Computed values

Compound  Space group  System  Functional  Remark  Result  lab value
CaF2-type cobalt disilicide  -  at a pressure of 2 GPa  DFT-PBE  -  density of states within about 0.2 eV of the Fermi level 0.336 states/eV per atom; mean Fermi velocity 7.557 10⁵ m/s  -
YNiGe₃  Cmmm, no. 65  -  LAK  doubtful  density of states within about 0.2 eV of the Fermi level 0.283 states/eV per atom  -
TaMo₃S₈  P-6m2, no. 187  -1% (0001) biaxial strain  DFT (LDA)  -  density of states within about 0.4 eV of the Fermi level 0.173 states/eV per atom  -
Ni₃Hg₂Ga  P4/mmm, no. 123  uniaxial strain ∥ [110]: +0.75%  DFT-PBE  -  density of states within about 0.2 eV of the Fermi level 0.573 states/eV per atom; energy relative to the unstrained cell 0.226 meV/atom; uniaxial stress, positive in tension 0.722 GPa  -
alpha-Ta5Si3  I4/mcm  started as Fmmm  DFT-r2SCAN  doubtful: it includes the strain energy of another functional's geometry  formation energy -0.7 eV/atom  formation enthalpy = -439 kJ/mol (powder, Knudsen effusion or EMF measurements)
Ga2AlP3  Cmc21  +2.4% biaxial strain in the (100) plane  HSE06@PBE  -  computed band gap 2.0 eV  -
Mn2P2S3Se3  R3  -  r2SCAN0  -  computed band gap 3.3 eV  -
Cs2Pb2Cl3Br3  P-4m2  -  PW91  -  volume 41 Å³/atom  -
CrNbCSi  R3m, no. 160  at a pressure of 4.5 GPa  DFT-PBEsol  -  computed band gap 0.0 eV  -
In₆As  R-3m, no. 166  -  r2SCAN+SOC  -  density of states within about 0.4 eV of the Fermi level 0.431 states/eV per atom  -
YInN₂  P-3m1, no. 164  at a pressure of 6 GPa  DFT-PBEsol  -  lattice constant a 3.345 Å; lattice constant c 16.10 Å; density 7.398 g/cm³; mean distance to the nearest neighbour 2.347 Å; shortest distance from In to its first shell of neighbours 2.331 Å; longest distance from In to its first shell of neighbours 2.333 Å  -
TaZn2  Fd-3m  -  DFT-r2SCAN  -  lowest optical phonon at the zone centre (negative if imaginary) 105.3 cm⁻¹  -
AlB₅N₃P₃  Amm2, no. 38  -  PBE+D3(BJ)  -  lowest optical phonon at the zone centre (negative if imaginary) -250.2 cm⁻¹  -
WMoS₃Te  P3m1, no. 156  -1.5% (0001) biaxial strain  PET-OMAD-S+D3(BJ) (machine-learned potential)  -  volume 18 Å³/atom  -
Co₂Ni₃Si₁₀  I4/mmm, no. 139  -  DFT-PBE  -  density of states within about 0.4 eV of the Fermi level 0.210 states/eV per atom  -
Li₂NbBiO₆  R3, no. 146  -  HSE06@PBE  -  computed band gap 2.8 eV  -